First-principles data

formula  symmetry  case  functional  mean atomic volume [Å^3/atom]  lab value
Al4MgSr  P6/mmm  -  MS1  22.6  -
cubic SrF2  Fm-3m  fluorite (C1) input geometry  PET-OMat-S (machine-learned potential)  16.8  volume 15.54 Å³/atom (diffraction)